DFT results

When a neutral O vacancy in NaCu2Ta4O12 (Immm) (O-rich) is calculated with DFT (r2SCAN), the E_f is 4.5 eV.
When a (20-1) slab of chromium zirconium vanadium nitride (CrZr2VN4) (Cm) is calculated with DFT (r2SCAN), the surface energy per unit area is 1.9 J/m2.
When Hf7Zr8WO32 (I-42m) is calculated with DFT (r2SCAN), the shear modulus of elasticity is 67 GPa and the elastic modulus is 180 GPa.
When B1 chromium mononitride is calculated with hybrid DFT (HSE06), the computed E_g^dir is 1.88 eV.
We ran hybrid DFT (HSE06) on cesium gallium selenide (CsGaSe2) (C2/c) and found that its ΔH_f is -1.1 eV atom⁻¹.
When barium palladium boride (Ba12Pd23B) (P3m1) is calculated with DFT (r2SCAN), the mass density is 8.71 g/cm^3, the decomposition energy (negative if stable) is 47 meV/atom, the cohesive energy is 4.06 eV atom⁻¹ and the D(E_F) is 0.24 per eV per atom.
We ran DFT (r2SCAN) on AcAlO3 (Pm-3m) and found that its net magnetic moment μ is 0.0 Bohr magnetons per atom.
When LaBiGeO6 (P312) is calculated with hybrid DFT (HSE06), the computed band gap E_g is 3.6 eV.
We ran hybrid DFT (HSE06) on Cs3PbLa4Ta5O21 (P1) and found that its computed band gap E_g is 4.3 eV.
When LiCd8Be6AlTe16 (P-4) is calculated with r2SCAN+rVV10, the average volume per atom is 29 Å³/atom.
We ran DFT (r2SCAN) on lanthanum mercury tin phosphide (LaHgSn2P2) (P-3m1) and found that its average volume per atom is 27 Å³/atom.
When Ca7Ta16TeO48 (I-42m) is calculated with r2SCANh, the computed band gap including spin-orbit coupling is 1.80 eV, the mass density is 7.26 g/cm^3 and the decomposition energy (negative if stable) is 99 meV/atom.
When HfGe(PO4)2 (C2) is calculated with hybrid DFT (HSE06), the computed band gap E_g is 5.0 eV.
When In2Ga2O3(AsO4)2 (P321) is calculated with r2SCAN+rVV10, the shear modulus of elasticity is 48 GPa and the elastic modulus is 123 GPa.
When sodium niobium oxide (P212121) is calculated with HSE06+D3, the computed E_g^dir is 3.79 eV, the computed band gap including spin-orbit coupling is 3.78 eV, the mass density is 4.78 g/cm^3 and the decomposition energy (negative if stable) is -49 meV/atom. As measured, NaNbO3 (Pbcm) has a smallest direct gap of 4.45 eV (295 K, spectroscopic ellipsometry) and a band gap of 3.4 eV (photoconductivity). As measured, NaNbO3 (orthorhombic, Pbcm) has a density of 4.55 g/cm³.
When Ca11ZnC24 (Pm) is calculated with r2SCANh, the computed band gap E_g is 3.3 eV.
We ran r2SCAN+rVV10 on the (100) surface of AsPO5 (C2/c) and found that its surface energy per unit area is 1.1 J/m2.
We ran r2SCAN+rVV10 on Ga7Se10 (C2) and found that its mass density is 5.03 g/cm^3, its decomposition energy (negative if stable) is 30 meV/atom and its cohesive energy is 3.50 eV atom⁻¹.
When tantalum molybdenum telluride (Ta2MoTe2) (I4/mmm) is calculated with r2SCAN+rVV10, the net magnetic moment μ is 0.0 Bohr magnetons per atom.
We ran DFT (r2SCAN) on RbTa3Mo6Si18N36 (P-6m2) and found that its net magnetic moment μ is 0.0 Bohr magnetons per atom.
We ran DFT (r2SCAN) on B33 HfPt and found that its mass density is 16.63 g/cm^3, its decomposition energy (negative if stable) is -139 meV/atom, its cohesive energy is 7.24 eV atom⁻¹ and its D(E_F) is 0.40 per eV per atom.
When zinc-blende gallium(III) arsenide (F-43m) is calculated with r2SCAN for the defects, against the other code's G0W0 band edges, the E_CBM(G0W0) − E_F at the n-type doping limit is -0.66 eV.
We ran hybrid DFT (HSE06) on CsLa2PS2 (R-3m) and found that its computed band gap E_g is 1.2 eV.
We ran r2SCANh on PbLu15W7TcO48 (P1) and found that its mass density is 9.57 g/cm^3.
When the Fe-Ni-Pd compound FeNi2Pd3 (Cmmm) is calculated with DFT (r2SCAN), the mass density is 10.37 g/cm^3, the decomposition energy (negative if stable) is 58 meV/atom, the cohesive energy is 4.43 eV atom⁻¹ and the D(E_F) is 0.72 per eV per atom.
We ran DFT (r2SCAN) on nickel germanide (Ni5Ge3) (C2/c) and found that its mass density is 8.77 g/cm^3, its decomposition energy (negative if stable) is -3 meV/atom, its cohesive energy is 4.63 eV atom⁻¹ and its D(E_F) is 0.56 per eV per atom.
We ran DFT (r2SCAN) on K7La5H2O10 (P-3m1) and found that its incompressibility is 58 GPa.
We ran hybrid DFT (HSE06) on aluminum vanadium oxide (AlVO3) (R-3) and found that its ΔH_f is -2.9 eV atom⁻¹.
When yttrium trifluoride (Pm-3m) is calculated with DFT (r2SCAN), the net magnetic moment μ is 0.0 Bohr magnetons per atom.
We ran DFT (r2SCAN) on the K-Pt-Zn compound K2Pt8Zn (R-3m) and found that its shear modulus of elasticity is 62 GPa and its elastic modulus is 163 GPa.
When the (110) surface of RhPt4Ga2 (Ibam) is calculated with DFT (r2SCAN) (remark: on (110), O next to Ga, H to Pt), the r2SCAN activation energy for H2O dissociation from the gas phase is 0.09 eV, the dissociation barrier of adsorbed H2O (r2SCAN) is 0.60 eV and the r2SCAN transition-state energy for H2O dissociation is 0.09 eV.
We ran HSEsol on BeIn15As15Se (R3m) and found that its net magnetic moment μ is 0.0 Bohr magnetons per atom.